Calculated properties

DFT-r2SCAN gives Ni9SbSn2 (P4/mmm, tetragonal) a cell volume per atom of 12.5 Å³ per atom.
DFT-r2SCAN predicts that InNb14Ti (P4/mmm, tetragonal) has a cell volume per atom of 18.2 Å³ per atom.
r2SCAN+rVV10 gives As2La6N (P21/c, monoclinic) a cell volume per atom of 28.1 Å³ per atom.
r2SCAN+rVV10 predicts that Cs4Np3Se8Th (R-3m, rhombohedral) has a cell volume per atom of 33.7 Å³ per atom.
r2SCAN+rVV10 predicts that AlK3P2 (P-1, triclinic) has a cell volume per atom of 28.8 Å³ per atom. In experiments on AlK3P2 (P-1), the volume is 29.67 Å³/atom (diffraction).
DFT-r2SCAN predicts that La6PdAg2 (Amm2) has a cell volume per atom of 30.5 Å³ per atom.
DFT-r2SCAN gives AgF3OTe (P42/n, tetragonal) a cell volume per atom of 14.8 Å³ per atom.
r2SCAN+rVV10 gives C6H5OF (P21, monoclinic) a cell volume per atom of 9.2 Å³ per atom.
r2SCAN+rVV10 gives Br4Na2Pb (Cmmm, orthorhombic) a cell volume per atom of 30.3 Å³ per atom.
DFT-r2SCAN gives AlNiScZn (F-43m, cubic) a cell volume per atom of 14.6 Å³ per atom.
r2SCAN+U gives FeK2O6Pt2 (C2/m, monoclinic) a cell volume per atom of 14.0 Å³ per atom.
DFT-r2SCAN gives AgMg3Pd4 (R-3m, rhombohedral) a cell volume per atom of 15.7 Å³ per atom.
DFT-r2SCAN predicts that Ti8MnSi2 (Immm) has a cell volume per atom of 15.5 Å³ per atom.
r2SCAN+rVV10 predicts that Ag4Sn2Se5 (R-3m) has a cell volume per atom of 24.8 Å³ per atom.
DFT-r2SCAN gives BaSeO3 (R3c) a cell volume per atom of 16.4 Å³ per atom.
r2SCAN+U gives Cl9Cs3NaPu2 (P-3m1, trigonal) a cell volume per atom of 33.7 Å³ per atom.
DFT-r2SCAN predicts that F4GaIn (Cmcm, orthorhombic) has a cell volume per atom of 15.8 Å³ per atom.
r2SCAN+U predicts that MnO20Ru4Sr10 (I4/mmm, tetragonal) has a cell volume per atom of 13.6 Å³ per atom.
DFT-r2SCAN predicts that CoInRuSc (F-43m, cubic) has a cell volume per atom of 16.0 Å³ per atom.
r2SCAN+U predicts that B2FeGaO6 (R-3, rhombohedral) has a cell volume per atom of 8.8 Å³ per atom.
DFT-r2SCAN predicts that PdPt8Rh4 (C2/m, monoclinic) has a cell volume per atom of 14.9 Å³ per atom.
DFT-r2SCAN gives Fe3Zn13 (Amm2, orthorhombic) a cell volume per atom of 13.5 Å³ per atom.
DFT-r2SCAN gives CrGe2Ti2 (P4/mbm, tetragonal) a cell volume per atom of 15.5 Å³ per atom.
DFT-r2SCAN gives AsHNiSr (P4/nmm, tetragonal) a cell volume per atom of 17.2 Å³ per atom.